{"formula": "2H-CuScO2", "sg": "P63/mmc", "xc": "r2SCAN+rVV10", "net spin moment [μ_B/atom]": 0.00}
{"formula": "Ba3O2Te", "sg": "Immm", "xc": "r2SCAN", "remark": "without LO-TO splitting", "ω_max(Γ) [1/cm]": 346}
{"formula": "anti-K2NiF4-type Bi2Ba4O", "xc": "HSE06", "net spin moment [μ_B/atom]": 0.00}
{"formula": "Lu3Si4H2", "sg": "P-62m", "xc": "r2SCAN", "enthalpy of formation [eV/atom]": -0.47}
{"formula": "Na2B2O5H2", "sg": "P2/c", "xc": "r2SCAN, on the structure from HSE06", "electronic contribution to the dielectric constant (r2SCAN)": 2.32}
{"formula": "copper zinc silicon selenide", "sg": "Pmm2", "xc": "r2SCAN+rVV10", "calculated bandgap energy [eV]": 0.05, "experiment": "Cu2ZnSiSe4 (Pmn21): band gap = 2.35 eV (roughly, a direct gap, at room temperature, by electrolyte electroreflectance, on a single crystal)"}
{"formula": "InBi2PSe3", "sg": "R3m", "xc": "rev-vdW-DF2", "net spin moment [μ_B/atom]": 0.00}
{"formula": "gallium orthotantalate", "sg": "I4_1md", "xc": "r2SCAN", "calculated density [g/cc]": 8.03, "atomization energy per atom [eV/atom]": 6.34}
{"formula": "manganese(III) arsenate", "sg": "I4_1md", "xc": "r2SCAN+rVV10", "atomic volume [Å³ per atom]": 9.7, "experiment": "MnAsO4 (P21/c): volume = 11.89 Å³/atom (293 K, diffraction)"}
{"formula": "Pd4H3", "sg": "R-3m", "xc": "isotropic Eliashberg theory in PBEsol", "isotropic Eliashberg T_c [K]": 1.6}
{"formula": "TlInSe2", "sg": "P63/mmc", "xc": "r2SCAN", "electronic contribution to the dielectric constant": 10.63, "minimum optical vibrational frequency [1/cm]": 32, "highest optical phonon frequency for q → 0 including the nonanalytic term [1/cm]": 204, "highest principal index of refraction": 3.56, "average In BEC [e]": 4.26}
{"formula": "Ba2AgO2Cl", "sg": "R-3m", "xc": "r2SCAN+rVV10", "calculated density [g/cc]": 4.87, "E_compound − E_competing phases [meV atom⁻¹]": 22, "atomization energy per atom [eV/atom]": 4.72}
{"formula": "bismuth orthoniobate", "sg": "Cmc2_1", "xc": "HSE06, of the electrons alone, at long wavelengths", "birefringence Δn": 0.116, "index of refraction": 2.306}
{"formula": "Rb4Au7Tl2", "sg": "R-3m", "xc": "r2SCAN", "enthalpy of formation [eV/atom]": -0.28}
{"formula": "Bi3YO4S2", "sg": "Pm", "xc": "r2SCAN", "enthalpy of formation [eV/atom]": -1.64}
{"formula": "tetragonal magnesium difluoride", "xc": "r2SCAN+rVV10", "frequency of the lowest Γ-point optical mode [1/cm]": 78, "highest optical phonon frequency for q → 0 including the nonanalytic term [1/cm]": 632}
{"formula": "CH2ClF", "sg": "P21", "xc": "rev-vdW-DF2", "net spin moment [μ_B/atom]": 0.00}
{"formula": "KNbTeS", "sg": "P63mc", "xc": "r2SCAN", "atomic volume [Å³ per atom]": 24.0}
{"formula": "GaCaBr", "sg": "P4/nmm", "xc": "r2SCAN+rVV10", "calculated bandgap energy [eV]": 0.00}
{"formula": "ZnAu2Y", "sg": "Fm-3m", "xc": "r2SCAN", "flat-surface solar absorptance [%]": 24, "Q_LSP (−ε′/ε″) at 633 nm": 1.73, "optical reflectivity at a wavelength of 633 nm [%]": 78, "daylight transmittance at a film thickness of 10 nm [%]": 44}
{"formula": "cubic mercury difluoride", "case": "start: r²SCAN", "xc": "G0W0 from r2SCAN", "minimum direct G0W0 band gap (r2SCAN starting point) [eV]": 3.72, "difference between the direct and fundamental band gaps (G0W0 from r2SCAN) [eV]": 0.08}
{"formula": "ilmenite-type NiMnO3", "sg": "R-3", "xc": "r2SCAN+rVV10", "enthalpy of formation [eV/atom]": -1.80}
{"formula": "Sm2OTeF2", "sg": "P6_3/m", "xc": "r2SCAN", "calculated density [g/cc]": 7.22, "E_compound − E_competing phases [meV atom⁻¹]": 38}
{"formula": "phosphorus nitride imide", "sg": "R3", "xc": "r2SCAN+rVV10", "atomic volume [Å³ per atom]": 10.1}